DFT results

LiSbSe2, substitutional Bi impurity at the Se site (Bi_Se) (6-fold site) in a sheet, on 1 of 16 sublattice sites by PBE (remark: doubtful) → work function Φ 4.44 eV
(100) FeB-type TiSi surface (Pnma), film thickness 6.5 Å by PBE (remark: doubtful) → density of states within about 0.2 eV of the Fermi energy 0.554 states/eV per atom
BiSb3Se3Te3 (Cm), neutral Sb vacancy (V_Sb) (site 1 of 3), 30-atom supercell by PBE+D3(BJ) → mean radial shift ⟨Δr⟩ of the defect's first neighbours (negative if inward) 0.102 Å, largest displacement magnitude among host-lattice atoms 0.258 Å
ordered Hg0.4Zn0.6S, (11-20) slab, thickness ≈ 8 Å, indices referred to the ordered cell, Se substituted for the outermost S by r2SCAN+rVV10 → conduction band minimum below the vacuum level 4.21 eV
rock-salt YN by PBEsol (remark: doubtful: the gap is so narrow that the bands may be crossed or inverted) → calculated Eg (direct) 0.543 eV; vs observed: smallest direct gap = 1.45 eV (powder, optical absorption edge)
ordered BiBr1.5I1.5 (Cm), nanosheet, 1 monolayer by PBE (remark: doubtful) → conduction band minimum below the vacuum level 3.88 eV
ordered Na0.5Li0.5S (P3m1), neutral Li vacancy (V_Li) (site 3 of 4), pure-element reservoirs, 48-atom supercell by PBE+D4 (remark: doubtful: it includes the strain energy of another functional's geometry) → defect formation energy 2.46 eV
(100) Pb7S6Se surface (C2/m), film thickness 8.6 Å by r2SCAN+rVV10 → conduction band minimum below the vacuum level 3.92 eV
(11-20) ordered In0.5Ga0.5Sb surface (P3m1), film thickness 6.8 Å by PBE+D3 → valence band maximum below the vacuum level 4.88 eV
cubic Laves phase ScAl2, neutral Al-on-Sc antisite defect (Al_Sc), in the scandium-rich limit, using a cell of 24 atoms by PBE → defect formation energy 2.47 eV
Cr8CN3 (C222) by MACE-MPA-0 (machine-learned potential) → formation energy -0.26 eV per atom
cadmium tin fluoride (CdSnF6) (R-3), neutral Cu at an interstitial site (Cu_i), 32-atom supercell by PBE → largest displacement magnitude among host-lattice atoms 0.140 Å
(101) ordered Ba0.5Sr0.5Cl2 surface (P4/mmm), film thickness 8.2 Å by HSE06@PBE → calculated Eg (direct) 6.507 eV
half-Heusler TiCoSb, neutral Ti vacancy (V_Ti), 24-atom supercell by PBE → net magnetic moment of the simulation cell (spin only) 2 Bohr magnetons, maximum atom-resolved spin moment 0.534 Bohr magnetons
B-Ta2O5 by r2SCAN → V/N 12.0 Å³/atom; vs observed: Ta2O5 (Pmmm): volume = 12.73 Å³/atom (diffraction)
(11-20) Ge3C surface (P6_3mc), film thickness 5.5 Å by PBEsol (remark: doubtful: it includes the strain energy of another functional's geometry) → specific surface energy 0.83 J/m^2
silver chloride (AgCl), (001) slab, ~11 Å thick, outermost Ag replaced by Cu by PBEsol → valence band maximum below the vacuum level 5.22 eV
tin titanium oxide (SnTiO4) (I4_1md), (110)-oriented surface, film thickness 9.5 Å by HSE06 → calculated band gap Eg 3.86 eV
In5P3Sb2 (Cm), neutral In vacancy (site 4 of 5), 30-atom cell, from the pure elements by PBEsol (remark: doubtful) → defect formation energy 2.41 eV
silver subfluoride (Ag2F) (P-3m1), neutral F vacancy (V_F), 27-atom supercell by r2SCAN → mean radial shift ⟨Δr⟩ of the defect's first neighbours (negative if inward) -0.036 Å, largest displacement magnitude among host-lattice atoms 0.045 Å
(010) ordered Ge0.5Si0.5O2 surface (Cmmm), film thickness 12.2 Å by LDA (remark: doubtful: it includes the strain energy of another functional's geometry) → specific surface energy 1.44 J/m^2
wurtzite AlAs, neutral As vacancy (V_As), in the arsenic-rich limit, using a cell of 36 atoms by MACE-MPA-0 (machine-learned potential) → defect formation energy 3.58 eV
AlBN2 (P3m1), neutral H at an interstitial site (H_i), biaxially strained by -1% in the (0001) plane, supercell of 36 atoms, pure-element chemical potentials by LDA (remark: doubtful: it includes the strain energy of another functional's geometry) → defect formation energy 1.70 eV
(11-20) WC-type TaN surface, film thickness 8.8 Å by PBEsol → work function Φ 4.50 eV; vs observed: TaN (phase not stated): work function = 4.3 eV (film, approximate, gate metal)
(100) α-CdSO4 surface, film thickness 9.8 Å by LDA → calculated band gap Eg 2.72 eV
(100) monoclinic ZrO2 surface, film thickness 15.2 Å by revPBE → valence band maximum below the vacuum level 6.90 eV
TiNbCN (P4/mmm), (110) surface, 8.7 Å film by PET-MAD-S 1.6 (machine-learned potential) → specific surface energy 1.35 J/m^2
Al2NP (P3m1), (11-20) surface, 8.6 Å film by LDA → conduction band minimum below the vacuum level 4.18 eV
3R-MoSe2, nanosheet, 1 monolayer by PBE+D3(BJ) → valence band maximum below the vacuum level 5.28 eV
TiNi3-type ThPd3 (P63/mmc) by optB88-vdW → calculated band gap Eg 0.00 eV
C (C2/m), neutral C vacancy (V_C) (site 2 of 2), pure-element reservoirs, 36-atom supercell by rev-vdW-DF2 → defect formation energy 7.80 eV
MoAsBr, substitutional S impurity at the Br site (S_Br) in a sheet, on 1 of 12 sublattice sites by LDA (remark: doubtful) → work function Φ 5.89 eV